- Sr3Au2In7 (space group C2/m), (100) face, film 15.0 angstroms in thickness: r2SCAN work function Φ 3.44 eV
- MgCd2O3 (space group Cc), (010) face, film 10.4 angstroms in thickness: PBEsol specific surface energy 1.05 J m⁻²
- Na4Li4HfSnO8 (space group P-1): rSCAN (remark: doubtful: it includes the strain energy of another functional's geometry) enthalpy of formation -2.20 eV atom⁻¹
- Li2WF6 (space group P-31m), neutral interstitial hydrogen atom, vs. pure elements, 27 atoms/cell: PBEsol defect formation energy 2.03 eV
- La3YSb4 (space group Cmmm), neutral interstitial helium atom, 32 atoms per supercell: PBEsol DOS near E_F (about ±0.4 eV) 0.188 states/eV per atom
- CdHg5SeTe5 (space group P1), neutral tellurium vacancy defect (site 5 of 5), 24 atoms per supercell: PBEsol mean outward relaxation of the nearest neighbours around the defect -0.562 angstrom, largest displacement magnitude among host-lattice atoms 3.668 angstrom
- CsRbH2 (space group Cmmm), neutral cesium-on-rubidium antisite, (110) biaxial strain ε = +1.2%, 32-atom cell, relative to the pure elements: LAK (remark: doubtful: it includes the strain energy of another functional's geometry) defect formation energy 0.04 eV
- HfTi4N5 (space group I4/mmm), (110) face, film 8.6 angstroms in thickness: TM work function Φ 2.56 eV
- SnGeSi2O8 (space group P2/m): HSE06 computed largest energy gap near the Fermi level 4.577 eV, computed HOMO-LUMO gap 4.577 eV
- Y4Ag3Ga (space group R-3m), neutral yttrium vacancy defect (next to 7 Ag and 1 Ga), vs. pure elements, 32 atoms/cell: r2SCAN+D3(BJ) defect formation energy 2.32 eV
- Ti5Nb5Si6 (space group Cm), neutral silicon vacancy defect (site 1 of 4), 48 atoms per supercell: LDA DOS near E_F (about ±0.4 eV) 0.815 states/eV per atom
- ZrWN2 (space group P-6m2): r2SCAN+SOC DOS near E_F (about ±0.4 eV) 0.362 states/eV per atom
- ZrPS (space group C2/m): LDA DOS near E_F (about ±0.4 eV) 0.196 states/eV per atom
- YHfGe (space group P4/nmm), Ti substituting for Hf, 1 in 8: AM05 DOS near E_F (about ±0.4 eV) 0.840 states/eV per atom
- Ta2CrSe4Te2 (space group P3m1): r2SCAN+rVV10 (remark: not the ground state; doubtful) enthalpy of formation -0.61 eV atom⁻¹
- BeAgVO4 (space group I-4), neutral beryllium self-interstitial, vs. pure elements, 35 atoms/cell: PBEsol defect formation energy -0.10 eV
- Rb2As3 (space group Fmmm), neutral As interstitial, 30-atom cell, As-rich: mBEEF (remark: doubtful: it includes the strain energy of another functional's geometry) defect formation energy 1.34 eV
- Pd2Ag7 (space group P-31m), magnesium replacing silver (next to 10 Ag and 2 Pd), 1-in-21 replacement: HSE06 (remark: doubtful: it includes the strain energy of another functional's geometry) substitution energy -0.71 eV
- MgZn4O5 (space group Immm): WC computed largest energy gap near the Fermi level 1.426 eV, computed HOMO-LUMO gap 1.426 eV; vs measured: Mg0.2Zn0.8O (wurtzite, P63mc): band gap = 3.58 eV (film, 300 K, UV-Vis transmittance and reflectance)
- D019 Co3Pt: LDA DOS near E_F (about ±0.2 eV) 0.805 states/eV per atom, electron spin polarization in an energy window around E_F -53.44 %, maximum local spin moment 1.687 Bohr magnetons
- Rb4AuICl2 (space group P2/m), sulfur replacing chlorine (site 2 of 2), 1-in-8 replacement: HSE06 (remark: doubtful) maximum local spin moment 0.885 Bohr magnetons
- UPt2Si2 (space group Fmmm), niobium replacing uranium, 1-in-6 replacement: BEEF-vdW (remark: doubtful: it includes the strain energy of another functional's geometry) substitution energy 1.63 eV
- SrSc2O4 (space group Fd-3m), cadmium replacing scandium, 1-in-8 replacement: LDA M_tot per cell 0.935 Bohr magnetons, maximum local spin moment 0.130 Bohr magnetons
- LiTiTe2 (space group P-3m1), (10-10) face, film 10.1 angstroms in thickness: HSE06 maximum local spin moment 1.134 Bohr magnetons